Calculated properties

| Compound | Symmetry | System | Functional | Remark | Result | measured |
|---|---|---|---|---|---|---|
| WZ InP | - | - | GFN1-xTB (tight binding) | - | Hill shear modulus 25.56 GPa; Young's modulus (Voigt–Reuss–Hill average) 68.12 GPa; c11 103.5 GPa; c12 51.93 GPa; c13 43.20 GPa; c33 126.7 GPa | InP (F-43m): shear modulus = 33 GPa; InP (zincblende, F-43m): Young's modulus = 93.8 GPa (isotropic polycrystal average) |
| TaAs | I41md | - | rev-vdW-DF2 | - | Hill shear modulus 90.42 GPa; Young's modulus (Voigt–Reuss–Hill average) 231.7 GPa; c11 284.8 GPa; c12 153.2 GPa; c13 122.3 GPa; c33 238.0 GPa | - |
| monoclinic Cr2MnTe4 | C2/m, No. 12 | - | MACE-MPA-0 (machine-learned potential) | - | Hill shear modulus 24.41 GPa; Young's modulus (Voigt–Reuss–Hill average) 60.62 GPa | - |
| GaAlN2 | P4/mmm | - | r2SCAN | - | Hill shear modulus 193.3 GPa; Young's modulus (Voigt–Reuss–Hill average) 465.2 GPa; c11 580.4 GPa; c12 18.19 GPa; c13 186.2 GPa | - |
| B1 MgTe | - | - | PW91 | - | Hill shear modulus 30.69 GPa; Young's modulus (Voigt–Reuss–Hill average) 75.04 GPa; c11 90.62 GPa; transverse acoustic velocity v_T in polycrystalline form 2.568 km/s; Debye temperature from elastic constants 281.7 K | - |
| Al4Te2SeS | P3m1 | - | MACE-MPA-0+D3(BJ) (machine-learned potential) | - | Hill shear modulus 15.19 GPa; Young's modulus (Voigt–Reuss–Hill average) 38.52 GPa; c11 67.11 GPa; c12 24.60 GPa; c13 12.23 GPa; c33 34.58 GPa | - |
| monoclinic Ni3Sb2Sn2 | C2/m, No. 12 | - | PET-OMat-S (machine-learned potential) | - | Hill shear modulus 39.18 GPa; Young's modulus (Voigt–Reuss–Hill average) 103.3 GPa; Poisson's ratio (Voigt–Reuss–Hill average) 0.318; polycrystalline P-wave velocity 4.171 km/s; transverse acoustic velocity v_T in polycrystalline form 2.155 km/s; Debye temperature from elastic constants 271.7 K | - |
| antiperovskite La3AlN | Pm-3m | - | PET-MAD-S 1.6 (machine-learned potential) | - | Hill shear modulus 43.90 GPa; Young's modulus (Voigt–Reuss–Hill average) 107.5 GPa; c11 126.4 GPa; c12 34.21 GPa; c44 42.49 GPa; Poisson's ratio (Voigt–Reuss–Hill average) 0.224 | - |
| Pb2TiSnO6 | Fm-3m | - | PBE | doubtful: the cell is unstable against strain in DFT | Hill shear modulus 35.89 GPa; Young's modulus (Voigt–Reuss–Hill average) 100.1 GPa; c11 262.9 GPa; c12 106.8 GPa; c44 20.06 GPa; Poisson's ratio (Voigt–Reuss–Hill average) 0.395 | - |
| cubic CdS | F-43m, No. 216 | - | r2SCAN+rVV10 | - | Hill shear modulus 15.88 GPa; Young's modulus (Voigt–Reuss–Hill average) 43.96 GPa; c11 74.41 GPa; c12 57.71 GPa; c44 24.39 GPa | CdS (P63mc): shear modulus = 15 GPa, Young's modulus = 41 GPa (polycrystal, 298 K) |
| cubic AlN4Ti3 | Pm-3m, No. 221 | - | SevenNet-l3i5 (machine-learned potential) | - | Hill shear modulus 144.2 GPa; Young's modulus (Voigt–Reuss–Hill average) 370.2 GPa; c11 492.3 GPa; c12 180.9 GPa; c44 137.0 GPa | - |
| Ba2TeSeO6 | Pm | - | SevenNet-l3i5 (machine-learned potential) | - | Hill shear modulus 18.67 GPa; Young's modulus (Voigt–Reuss–Hill average) 48.11 GPa; Poisson's ratio (Voigt–Reuss–Hill average) 0.289; polycrystalline P-wave velocity 3.530 km/s; transverse acoustic velocity v_T in polycrystalline form 1.924 km/s; Debye temperature from elastic constants 239.4 K | - |
| hexagonal BN | P63/mmc, No. 194 | - | LDA | - | Hill shear modulus 100.6 GPa; Young's modulus (Voigt–Reuss–Hill average) 248.2 GPa; Poisson's ratio (Voigt–Reuss–Hill average) 0.233 | Young's modulus = 33.73 GPa (α, ceramic, 298 K, hot-pressed, perpendicular to pressing direction), Poisson's ratio = 0.3 (hexagonal (h-BN)); BN (cubic (c-BN), F-43m): shear modulus = 405 GPa |
| hexagonal InTe | P63/mmc, No. 194 | - | LDA | - | Hill shear modulus 13.33 GPa; Young's modulus (Voigt–Reuss–Hill average) 33.82 GPa; c11 57.49 GPa; c12 18.44 GPa; c13 11.16 GPa; c33 33.13 GPa | - |
| orthorhombic Si6Ta2V | C222, No. 21 | - | PET-OMat-S (machine-learned potential) | - | Hill shear modulus 128.6 GPa; Young's modulus (Voigt–Reuss–Hill average) 311.4 GPa | - |
| orthorhombic AuBi2Sb2 | Aea2, No. 41 | - | MACE-MPA-0 (machine-learned potential) | - | Hill shear modulus 3.83 GPa; Young's modulus (Voigt–Reuss–Hill average) 11.23 GPa | - |
| monoclinic ordered Sn1.5Ge0.5SiN4 | Pm, No. 6 | - | PET-MAD-S 1.6 (machine-learned potential) | - | Hill shear modulus 56.17 GPa; Young's modulus (Voigt–Reuss–Hill average) 149.5 GPa | - |
| YInAl2O6 | P-3m1 | - | MACE-MPA-0 (machine-learned potential) | - | Hill shear modulus 83.42 GPa; Young's modulus (Voigt–Reuss–Hill average) 215.8 GPa; c11 251.8 GPa; c12 121.4 GPa; c13 137.5 GPa; c33 276.6 GPa | - |
| Sr6CN2Te | P4/mmm | - | PET-OMAD-S (machine-learned potential) | - | Hill shear modulus 36.36 GPa; Young's modulus (Voigt–Reuss–Hill average) 85.79 GPa; c11 105.2 GPa; c12 6.28 GPa; c13 15.44 GPa; c33 119.0 GPa | - |
| zinc blende GaN | - | - | PBEsol | - | Hill shear modulus 105.4 GPa; Young's modulus (Voigt–Reuss–Hill average) 266.4 GPa; energy relative to wurtzite 5.94 meV atom⁻¹; Poisson's ratio (Voigt–Reuss–Hill average) 0.263; empirical-model Hv 15.92 GPa | Knoop hardness = 1830 kgf/mm² (zincblende); GaN (F-43m): Young's modulus = 293 GPa (film, Berkovich nanoindentation); GaN (P63mc): shear modulus = 118 GPa, Poisson's ratio = 0.183 (298 K) |
| orthorhombic AsIn3P2 | C2221, No. 20 | - | GFN1-xTB (tight binding) | - | Hill shear modulus 21.20 GPa; Young's modulus (Voigt–Reuss–Hill average) 57.12 GPa; maximum phonon frequency at Γ (simulation cell) 339.7 cm⁻¹; ΔE relative to the I-4m2 configuration -4.372 meV atom⁻¹ | - |
| trigonal Mg2STe2Zn | P3m1, No. 156 | - | MACE-MPA-0+D3(BJ) (machine-learned potential) | - | Hill shear modulus 11.28 GPa; Young's modulus (Voigt–Reuss–Hill average) 31.04 GPa; c11 57.25 GPa; c12 35.48 GPa; c13 26.66 GPa; c33 84.22 GPa | - |
| rhombohedral GaIn2O6Y | R3, No. 146 | - | PET-MAD-S 1.6 (machine-learned potential) | - | Hill shear modulus 67.38 GPa; Young's modulus (Voigt–Reuss–Hill average) 178.2 GPa; c11 295.0 GPa; c12 155.2 GPa; c13 104.8 GPa; c33 218.2 GPa | - |
| MgO | Fm-3m | - | LAK | - | Hill shear modulus 138.5 GPa; Young's modulus (Voigt–Reuss–Hill average) 327.4 GPa; c11 316.5 GPa; c12 98.94 GPa; c44 162.9 GPa | shear modulus = 129.4 GPa (periclase), Young's modulus = 310 GPa (ceramic, 298 K), C11 = 291 GPa (single crystal), C12 = 95 GPa (periclase, single crystal), C44 = 155 GPa |
| SiGe | Pmma | - | PET-OMat-S (machine-learned potential) | - | Hill shear modulus 52.20 GPa; Young's modulus (Voigt–Reuss–Hill average) 126.2 GPa; Poisson's ratio (Voigt–Reuss–Hill average) 0.209; empirical-model Hv 7.882 GPa; polycrystalline P-wave velocity 6.099 km/s; transverse acoustic velocity v_T in polycrystalline form 3.701 km/s | - |
| cubic BaZrO3 | Pm-3m | started as P4mm | MACE-MPA-0 (machine-learned potential) | - | Hill shear modulus 85.48 GPa; Young's modulus (Voigt–Reuss–Hill average) 215.4 GPa; c11 285.2 GPa; c12 81.89 GPa; c44 76.12 GPa; energy per atom referenced to the Pm-3m structure 0.00 meV atom⁻¹ | shear modulus = 103 GPa, Young's modulus = 240.5 GPa (polycrystal, 96% dense, 298 K) |
| WZ AlAs | - | - | PBE+D3(BJ) | - | Hill shear modulus 38.82 GPa; Young's modulus (Voigt–Reuss–Hill average) 98.96 GPa; c11 130.7 GPa; c12 51.38 GPa; c13 35.87 GPa | AlAs (F-43m): shear modulus = 42.4 GPa, Young's modulus = 116 GPa |
| hexagonal PW | P-6m2, No. 187 | - | PET-OMat-S (machine-learned potential) | - | Hill shear modulus 145.5 GPa; Young's modulus (Voigt–Reuss–Hill average) 361.0 GPa; c11 363.4 GPa; c12 123.6 GPa; c13 154.7 GPa; c33 543.8 GPa | - |
| rhombohedral CSiTaTi | R3m, No. 160 | - | SevenNet-0 (machine-learned potential) | - | Hill shear modulus 70.72 GPa; Young's modulus (Voigt–Reuss–Hill average) 188.1 GPa; c11 269.7 GPa; c12 116.0 GPa; c13 154.1 GPa; c33 278.5 GPa | - |
| CoPt2NiSi4 | Pm | - | PET-OMat-S (machine-learned potential) | - | Hill shear modulus 77.41 GPa; Young's modulus (Voigt–Reuss–Hill average) 202.7 GPa | - |
| orthorhombic ordered Sn0.5Si0.5HfO4 | Cmm2, No. 35 | - | SevenNet-0+D3(BJ) (machine-learned potential) | - | Hill shear modulus 103.3 GPa; Young's modulus (Voigt–Reuss–Hill average) 268.7 GPa; Poisson's ratio (Voigt–Reuss–Hill average) 0.300; polycrystalline P-wave velocity 6.831 km/s; transverse acoustic velocity v_T in polycrystalline form 3.650 km/s; Debye temperature from elastic constants 541.4 K | - |
| cubic O3PbZr | - | - | PBE | - | Hill shear modulus 78.78 GPa; Young's modulus (Voigt–Reuss–Hill average) 202.5 GPa; c11 295.3 GPa; c12 87.76 GPa; c44 65.44 GPa | C11 = 212 GPa (cubic perovskite, single crystal, paraelectric phase, 151 K above Tc, slightly clamped, Brillouin light scattering), C44 = 71.3 GPa (cubic perovskite, single crystal, paraelectric phase, about 151 K above the antiferroelectric transition, Brillouin light scattering) |